We ran PBE+D3(BJ) on cinnabar-type HgSe and found that its bulk modulus is 30 GPa. Experiment gives HgSe (zincblende, F-43m) a bulk modulus of 50 GPa. We ran DFT (PBE) on ZrMoN2 in P-3m1 and found that its near-Fermi-level density of states (DOS, window half-width ≈ 0.2 eV) is 0.309 states/eV per atom. We ran DFT (PBE) on TaSi2C3 in P3m1 (remark: doubtful: it includes the strain energy of another functional's geometry) and found that its ΔEf is 0.55 eV per atom. We ran PET-MAD-S 1.6 (machine-learned potential) on SrNi2As2 in I4/mmm (+3% isotropic strain within the (001) plane) and found that its softest optical mode frequency at q = 0 (negative if unstable) is -78.99 cm^-1. We ran PBE+U on EuIr4In2Si4 in I-42m and found that its maximum local spin moment is 6.700 μB. When CaCu2ZrS4 in Pc (+2.4% isotropic strain within the (100) plane) is calculated with DFT (PBEsol), the mean atomic volume is 17.6 Å³ per atom. We ran DFT-LDA on RhCu2 in I4/mmm (remark: doubtful) and found that its total magnetic moment per atom is 0.00 Bohr magnetons per atom. When orthorhombic GeS in Pnma (-0.5% isotropic strain within the (100) plane) is calculated with HSE06@PBE, the theoretical smallest valence-to-conduction band gap at the same k-point is 1.674 eV. As measured, unstrained GeS (Pnma) has a smallest direct gap of 1.59 eV (single crystal, 295 K, photoreflectance). When In2AlN2As in P3m1 is calculated with revTPSS, the near-Fermi-level density of states (DOS, window half-width ≈ 0.2 eV) is 0.243 states/eV per atom. We ran DFT (PBE) on Bi2AlFeO6 in R3 (at the lattice parameters of Bi2RuFeO6) and found that its average distance from each atom to its closest neighbor is 2.011 Å and its average of the 6 shortest interatomic distances from the Al site is 1.983 Å. We ran DFT (PBEsol) on a freestanding sheet of AgBiPCl and found that its softest optical mode frequency at q = 0 (negative if unstable) is 43.86 cm^-1. We ran r2SCAN meta-GGA on VWC2 in Pmm2 (-4.5% isotropic strain within the (001) plane) and found that its mean atomic volume is 9.3 Å³ per atom.